First-principles data

AuKCs3I2Cl [Pm] | DFT (r2SCAN) | lowest optical phonon at the zone centre (negative if imaginary) 21.98 cm⁻¹ | mean electronic relative permittivity 2.812 | long-wavelength refractive index (mean over directions) 1.677
NbRuBi [F-43m] | AK13 | electron effective mass 0.32 m_e
hexagonal CdS, -1% uniaxial strain parallel to [0001] | DFT (r2SCAN) | lowest optical phonon at the zone centre (negative if imaginary) 42.07 cm⁻¹ | mean electronic relative permittivity 5.397 | long-wavelength refractive index (mean over directions) 2.323 [lab value: unstrained CdS (hexagonal, P63mc): electronic permittivity = 5.3 (298 K); unstrained CdS (wurtzite, P63mc): refractive index = 2.529]
InNi5 [Cmmm] | r²SCAN+rVV10 | magnetic moment 0.40 μB/atom
B1 PbSe, [001]–[110] shear strain: +5.4% | hybrid DFT (HSE06) | calculated band gap 0.40 eV [lab value: unstrained PbSe (halite, Fm-3m): band gap = 0.27 eV]
ordered Mg0.5Hg0.5Se [P-4m2], (001) biaxial strain, ε = +2.4% | hybrid DFT (HSE06) (remark: without LO-TO splitting) | highest zone-center phonon 271 cm-1
PtPdSr2O6 [P312] | SevenNet-0 (machine-learned potential) | shear modulus (Hill average) 29.66 GPa | Young's modulus (Hill average) 79.67 GPa | highest zone-centre vibration of the computed cell 582.8 cm⁻¹ | energy of mixing from SrPdO3 and SrPtO3 in the P6322 structure -4.474 meV/atom | Poisson's ratio (Hill average) 0.343 | longitudinal speed of sound in a polycrystal 4.560 km/s
ZnBeGe2P2As2 [P1] | DFT (PBEsol) | volume 19.6 Å³/atom
BeNaAgSiSe4 [I-4] | DFT (r2SCAN) | formation energy -0.71 eV/atom
Au5Sc [P4/mmm] | hybrid DFT (HSE06) (remark: without LO-TO splitting) | highest zone-center phonon 223 cm-1
In2Ga2P3As [P-4m2] | DFT (LDA) (remark: without LO-TO splitting) | highest zone-center phonon 356 cm-1
MnTe [Cmc21] | optB88-vdW+U | volume 33.1 Å³/atom [lab value: MnTe (P63/mmc): volume = 25.08 Å³/atom (diffraction)]
NaCN [Pnma] | DFT (r2SCAN) | calculated band gap 6.45 eV
Ba5P4 [Cmce] | DFT (r2SCAN) | mean electronic relative permittivity 8.182 | long-wavelength refractive index (mean over directions) 2.860
LaTaO4 [Cmc21], -1.5% biaxial strain in the (100) plane | SG4 | energy relative to the unstrained cell 4.482 meV/atom | mean in-plane stress, positive in tension -3.293 GPa
PoGa2Se4 [I4/m] | r²SCAN+D3(BJ) | lowest optical phonon at the zone centre (negative if imaginary) 81.06 cm⁻¹ | mean electronic relative permittivity 8.614 | long-wavelength refractive index (mean over directions) 2.935 | birefringence (extraordinary less ordinary index) -0.406
NbTaSb2O10 [Amm2] | DFT (r2SCAN) | lowest optical phonon at the zone centre (negative if imaginary) 65.92 cm⁻¹ | mean electronic relative permittivity 3.463 | long-wavelength refractive index (mean over directions) 1.861
Y2Pd2PBiO2 [P4mm] | PBEsol+DMFT | largest lasting moment of a d shell in the paramagnet 0.048 μB | largest instantaneous moment of a d shell 0.773 μB | mass enhancement of the quasiparticles 1.030
powellite (MoCaO4), (001) biaxial strain, ε = -1% | DFT (r2SCAN) | lowest optical phonon at the zone centre (negative if imaginary) 108.8 cm⁻¹ | mean electronic relative permittivity 3.775 | long-wavelength refractive index (mean over directions) 1.943 | birefringence (extraordinary less ordinary index) 0.007 [lab value: unstrained MoCaO4 (powellite, I41/a): size of the birefringence = 0.011 (at 589 nm); unstrained MoCaO4 (powellite, tetragonal, I41/a): refractive index = 1.974 (at 589 nm)]
HfSnSi2O8 [Cmmm] | sX-LDA | calculated band gap 4.55 eV
Ga3In3Y2N8 [P3m1] | hybrid DFT (HSE06) | calculated band gap 1.56 eV
Mg2SeTe [I-42d] | WC | volume 29.6 Å³/atom
TaTi7C4 [R3m] | DFT (r2SCAN) | lattice constant a 6.111 Å | lattice constant c 14.93 Å | density 5.821 g/cm³ | mean distance to the nearest neighbour 2.101 Å
Pd2LaSr [P4/mmm] | DFT (r2SCAN) | density of states within about 0.2 eV of the Fermi level 0.485 states/eV per atom | Drude plasma energy (mean over directions) 4.327 eV | Drude plasma energy (in the basal plane) 4.393 eV | Drude plasma energy (along c) 4.192 eV | resistivity times mean free path, ρλ (mean over directions) 17.35 10⁻¹⁶ Ω m² | resistivity times mean free path, ρλ (in the basal plane) 17.45 10⁻¹⁶ Ω m²
SnPtTa6 [Pm-3] | TPSS | volume 17.9 Å³/atom
CuRuMo2 [Cmmm], in the unit cell of Ta2RuCu | DFT (r2SCAN) | density of states within about 0.2 eV of the Fermi level 0.856 states/eV per atom | mean Fermi velocity 3.697 10⁵ m/s | Drude plasma energy (mean over directions) 5.384 eV | resistivity times mean free path, ρλ (mean over directions) 8.208 10⁻¹⁶ Ω m²
Ti2TaNbCu8 [C2/m], +2% biaxial strain in the (010) plane, other dimensions held | PET-OMAD-S (machine-learned potential) | lowest optical phonon at the zone centre (negative if imaginary) 75.43 cm⁻¹
Cd2Zn2S3Se [Cmm2] | DFT (r2SCAN) | volume 23.1 Å³/atom
Ag3ZrY2 [P-3m1] | PET-OMat-S (machine-learned potential) | formation energy -0.19 eV/atom
KAcSe2 [R-3m], (0001) biaxial strain, ε∥ = -3%, ε⊥ = 0 | DFT (PBEsol) | static dielectric constant 11.2
IrV [Pm-3m] | r²SCAN+SOC | density of states within about 0.2 eV of the Fermi level 1.017 states/eV per atom | largest spin moment on one atom 1.482 μB | largest orbital moment on one atom, in size 0.052 μB
ordered AgIn0.5Ga0.5 [P4/mmm] | rVV10 (remark: doubtful: it relaxed to a cell whose proportions differ from the given one's by over 8%) | volume 20.1 Å³/atom